Simulation summary

- TiRuSi$_4$ [R$\bar{3}$m, no. 166]: PBE mean atomic volume 16 Å^3/atom
- GaScY$_6$N$_8$ [C2/m, no. 12]: SevenNet-l3i5 (machine-learned potential) mean atomic volume 14 Å^3/atom
- platinum diselenide [P6$_3$/mmc, no. 194]: vdW-DF-cx mean atomic volume 21 Å^3/atom; vs experimental value: PtSe2 (P-3m1): volume 20.18 Å³/atom (diffraction)
- L1₂-ordered AgPt$_3$: PET-MAD-S 1.6 (machine-learned potential) mean atomic volume 16 Å^3/atom; vs experimental value: volume 14.83 Å³/atom (diffraction)
- Ba3ZrTi2O9 [Cmmm], +1.5% uniaxial strain along [100]: rigid-ion Morse (force field) mean atomic volume 14 Å^3/atom
- MoHf$_2$SnS$_8$ [P3m1, no. 156], pressurized to 8 GPa: PBE+D3(BJ) mean atomic volume 18 Å^3/atom
- Pb$_2$SSe [Pmm2, no. 25], +0.5% axial strain in the [010] direction: PET-OMAD-S (machine-learned potential) mean atomic volume 27 Å^3/atom
- MgPbS$_2$ [P3m1, no. 156]: r2SCAN mean atomic volume 28 Å^3/atom
- Cd$_3$SeTe$_2$ [I$\bar{4}$m2, no. 119], pressurized to 3 GPa: MACE-MPA-0+D3(BJ) (machine-learned potential) mean atomic volume 31 Å^3/atom
- SrCaHf2O6 [Fm-3m]: SCAN mean atomic volume 14 Å^3/atom
- zinc blende gallium bismuthide: PBE mean atomic volume 33 Å^3/atom
- ZrAl [P4/mmm], +1.6% uniaxial strain along [001]: LDA mean atomic volume 18 Å^3/atom